| compound | space group | case | experiment | functional | remark | result |
|---|---|---|---|---|---|---|
| trigonal TaHf₄Se₁₀ | P3̄m1, No. 164 | neutral interstitial F atom, 45-atom supercell, elemental reference states | - | HSE06+D3(BJ) | doubtful: it includes the strain energy of another functional's geometry | formation enthalpy -1.4 eV |
| orthorhombic AlAgS₂ | Fdd2, No. 43 | - | AlAgS2 (P3m1): volume 18.14 Å³/atom (diffraction) | r2SCAN | - | mean atomic volume 21 Å3/atom |
| Ca4YIn5 | P4/mmm | (110) surface, 10.7 Å film | - | HSE06 | - | theoretical bandgap energy 0.0 eV |
| Ba4Bi2S | C2/m | (100) surface, 12.3 Å film | - | WC | - | theoretical direct band gap 0.513 eV |
| orthorhombic TiBaO₃ | C222₁, No. 20 | Fe substitutional on Ti (site 1 of 2), sublattice concentration 1/6 | - | PBEsol+SOC | - | net spin magnetization integrated over the cell 2.003 μ_B; maximum site-projected spin moment 1.684 μ_B; maximum magnitude of the site-projected orbital moment 0.075 μ_B |
| alpha-NdB₃O₆ | - | - | - | HISS | - | theoretical max. energy gap near EF 7.010 eV; theoretical gap between the highest occupied and lowest unoccupied levels 7.010 eV; maximum site-projected spin moment 2.903 μ_B |
| tetragonal ZnPt₂TiLa(100) surface | I4̄m2, No. 119 | 8.1 Å thick | - | PBEsol | - | density of states within about 0.2 eV of the Fermi energy 1.111 states/eV per atom |
| tetragonal VTaO₅ | P4/n, No. 85 | - | - | TM | doubtful: this method may have relaxed the cell to another structure than the given one | theoretical bandgap energy 2.1 eV |
| tetragonal Ni₂YbB₂C(100) surface | I4/mmm, No. 139 | 6.9 Å thick | - | r2SCAN | - | average nearest-neighbor distance 1.816 Å; height difference between the highest and lowest nuclei in the film 5.433 Å; shortest interatomic distance 1.444 Å |
| Sc2NS | P63/mmc | neutral N-on-S antisite, 32-atom cell | - | HSE06 | - | density of states within about 0.4 eV of the Fermi energy 0.281 states/eV per atom |
| orthorhombic Ni₂CoRuSi₈ | Fmmm, No. 69 | Al substitutional on Ni, sublattice concentration 1/4 | - | r2SCAN | - | density of states within about 0.4 eV of the Fermi energy 0.201 states/eV per atom |
| tetragonal Ir₂Ta₅Zr | P4̄m2, No. 115 | - | - | BEEF-vdW | - | mean atomic volume 18 Å3/atom |
| hexagonal ScRbTe₂ | P6₃/mmc, No. 194 | - | - | MACE-MPA-0+D3(BJ) (machine-learned potential) | - | G_VRH 20.26 GPa; E_Hill 50.50 GPa; single-crystal elastic constant C11 57.07 GPa; single-crystal elastic constant C12 19.79 GPa; single-crystal elastic constant C13 20.21 GPa; single-crystal elastic constant C33 64.61 GPa |
| orthorhombic Ag₄CaP₂ | Cmmm, No. 65 | - | - | BEEF-vdW | - | density of states within about 0.4 eV of the Fermi energy 0.243 states/eV per atom |
| triclinic NbSe₂ICl | P1̄, No. 2 | neutral Cl-site vacancy, 30-atom supercell | - | r2SCAN+D3(BJ) | - | theoretical max. energy gap near EF 0.548 eV; theoretical gap between the highest occupied and lowest unoccupied levels 0.548 eV |
| tetragonal Cu₂LaMg₆ | P4/mmm, No. 123 | - | - | r2SCAN | - | cell length a 4.341 Å; unit-cell edge length c 10.40 Å |
| HPbOI | Pnma | - | volume 21.56 Å³/atom (diffraction) | HSE06 | - | mean atomic volume 22 Å3/atom |
| L12 Co₃Ti | Pm3̄m, No. 221 | Pt substitutional on Co, sublattice concentration 1/24 | - | PBEsol+DMFT | doubtful: differences from other cells or methods may come from unequal k-meshes, smearings or other settings | largest instantaneous d-shell magnetic moment 1.615 μ_B |
| orthorhombic Ni₂PtCo₃Mn₂ | Cmmm, No. 65 | - | - | PBEsol+DMFT | - | largest local d moment surviving at long times in the paramagnet 3.473 μ_B; largest instantaneous d-shell magnetic moment 3.657 μ_B |
| hexagonal Cd₂Th | P6/mmm, No. 191 | - | - | rev-vdW-DF2 | doubtful | density of states within about 0.2 eV of the Fermi energy 0.866 states/eV per atom; Fermi velocity averaged over the Fermi surface 4.293 10⁵ m/s |
| rhombohedral Ti₃Hf₄C₂N₅ | R3m, No. 160 | Bi substitutional on Hf (site 2 of 4), Bi doping level: 25% | - | PBEsol | - | density of states within about 0.4 eV of the Fermi energy 0.258 states/eV per atom |
| orthorhombic In₅NAs₄ | Imm2, No. 44 | Hg substitutional on In (next to 2 N), sublattice concentration 1/15 | - | r2SCAN | - | energy of substitution 1.5 eV |
| orthorhombic Fe₂V₃Nb₃ | Fmmm, No. 69 | - | - | HSE06 | doubtful: it includes the strain energy of another functional's geometry | heat of formation 0.3 eV/atom |
| trigonal Sn₂Sr | P3̄m1, No. 164 | Ga substitutional on Sn, sublattice concentration 1/18 | - | PET-MAD-S 1.6 (machine-learned potential) | - | energy of substitution 0.0 eV |
| SrHN | Cmcm | - | - | PBEsol | - | directionally averaged hole effective mass (harmonic mean) 0.517 mₑ |
| tetragonal MoCu₂Se₄ | I4̄2m, No. 121 | two-dimensional (2D) nanosheet, 4 monolayers | - | optPBE-vdW | - | electron affinity (EA) 4.5 eV |
| tetragonal BiSn₂In₉ | P4/mmm, No. 123 | neutral In self-interstitial, 24-atom supercell | - | MVS | - | density of states within about 0.4 eV of the Fermi energy 0.451 states/eV per atom |
| monoclinic Nb₂Ta₃Te₄ | Cm, No. 8 | - | - | LDA | doubtful: it includes the strain energy of another functional's geometry | heat of formation -0.3 eV/atom |
| In2Se | - | (001) film, about 9 Å thick, with Ag for the outermost In | - | PBEsol | - | theoretical bandgap energy 0.0 eV |
| tetragonal Al₃Cr | I4/mmm, No. 139 | Mn substitutional on Cr, sublattice concentration 1/8 | - | LDA | - | density of states within about 0.4 eV of the Fermi energy 0.435 states/eV per atom; near-EF spin polarization -9.19 %; net spin magnetization integrated over the cell 0.187 μ_B; maximum site-projected spin moment 2.013 μ_B |
| tetragonal Na₃SbS₄(001) surface | - | 10.8 Å thick | - | MACE-MPA-0 (machine-learned potential) | - | surface energy σ 0.2 J/m² |
| YPd6Zn5 | Cmmm | (010) surface, 18.5 Å film | - | PBEsol | - | E_vac − EF 4.4 eV |